First-principles data

| compound | symmetry | system | functional | remark | computed band gap [eV] | experimental value |
|---|---|---|---|---|---|---|
| orthorhombic SrCuO2 | - | -1% axial strain in the [010] direction | HISS | doubtful | 1.53 | unstrained SrCuO2 (Cmcm): band gap = 1.42 eV (single crystal, 300 K, polarized absorption) |
| skippenite (Bi2Se2Te) | R-3m, rhombohedral | - | mBJ | - | 1.23 | Bi2Se2Te (alloy, R-3m): band gap = 0.25 eV (ARPES at 10-80 K) |
| 1T-HfTe2 | - | - | r2SCAN+rVV10 | - | 0.00 | - |
| Na2SiMoN4 | I-4, tetragonal | constrained to the Na2GeMoN4 lattice | hybrid DFT (HSE06) | - | 3.39 | - |
| Ni2Se3 | R-3m, rhombohedral | - | rev-vdW-DF2 | - | 0.00 | - |
| Ba2GeF8 | C2/m, monoclinic | - | evGW0@r2SCAN | - | 9.92 | - |
| Mn5Pt4Au | P4/mmm, tetragonal | magnetic moments reversed on every other (100) plane | hybrid DFT (HSE06) | - | 0.00 | - |
| Pt2Ni3CuAl6 | Amm2, orthorhombic | - | PBEsol+SOC | - | 0.00 | - |
| ScAlTa2O8 | P2 | on the lattice of LuAlTa2O8 | hybrid DFT (HSE06) | - | 5.02 | - |
| Be3CdS4 | P-43m, cubic | - | WC | - | 3.09 | - |
| Mg4PbP2Bi2 | P4/mmm, tetragonal | - | DFT-PBEsol | - | 0.00 | - |
| Ba3SiS4O | R3m | at 2 GPa | DD-PBE0 | - | 4.45 | - |
| Cs2LiAlH6 | Fm-3m | on the lattice of Rb2LiAlH6 | DSH | - | 4.43 | - |
| ordered In0.125Al0.875As0.875P0.125 | Cm, monoclinic | - | evGW0@r2SCAN | - | 1.92 | - |
| Sr2IrAl2 | C2/m | - | hybrid DFT (HSE06) | - | 0.00 | - |
| C4H6N2Te2Pb | Pmmn, orthorhombic | P = 1 GPa | evGW@r2SCAN | - | 3.49 | - |
| Ca3V2O8 | C2/m, monoclinic | - | vdW-DF | - | 3.49 | Ca3V2O8 (R3c): band gap = 3.55 eV (powder, UV-vis diffuse reflectance) |
| NbPt2 | Fd-3m, cubic | - | MN15-L | - | 0.00 | - |
| NaC | I4_1/acd, tetragonal | - | hybrid DFT (HSE06) | - | 4.64 | - |
| ordered W0.5Mo0.5AsBr | P3m1, trigonal | - | HSE06+D3(BJ) | - | 1.07 | - |
| C5H8F4N2O | C2/c, monoclinic | (001) biaxial strain, ε = +1.5% | HSE06+D3(BJ) | - | 6.41 | - |
| ordered In0.5Al0.5Te | I4/mcm, tetragonal | - | hybrid DFT (HSE06) | - | 0.32 | - |
| Sc4IrCoPt2 | R-3m, rhombohedral | constrained to the Sc4IrCoNi2 lattice | DFT-PBEsol | - | 0.00 | - |
| zircon-type GdVO4 | - | (100) biaxial strain, ε = -1.5% | hybrid DFT (HSE06) | - | 4.50 | - |
| MgScS2 | R-3m, rhombohedral | - | mBEEF | - | 0.00 | - |
| TaSSe | - | sheet, +3% uniaxial strain along a shortest lattice vector | r2SCAN+rVV10 | - | 0.00 | - |
| ScBiO3 | P-3m1, trigonal | - | hybrid DFT (HSE06) | - | 2.79 | - |
| SrCaRu2O6 | C2/m | - | DFT-PBEsol | - | 0.00 | - |
| Sn4CdSe2Te3 | R3m, rhombohedral | constrained to the Pb4CdSe2Te3 lattice | DFT (r2SCAN) | - | 0.53 | - |
| MoO3 | Cmcm, orthorhombic | -2% axial strain in the [100] direction | GW (G0W0 from r2SCAN) | - | 0.66 | unstrained MoO3 (Pnma): band gap = 2.9 eV (crystalline) |
| Sn4Ge2Se3Te3 | P2/m, monoclinic | (001) biaxial strain, ε_∥ = +1%, ε_⊥ = 0 | DFT (r2SCAN) | - | 0.00 | - |
| NbS2 | R-3m, rhombohedral | (0001) biaxial strain, ε = +1.2% | rVV10 | - | 0.00 | unstrained NbS2 (P63/mmc): band gap = 0 eV (a metal, no gap) |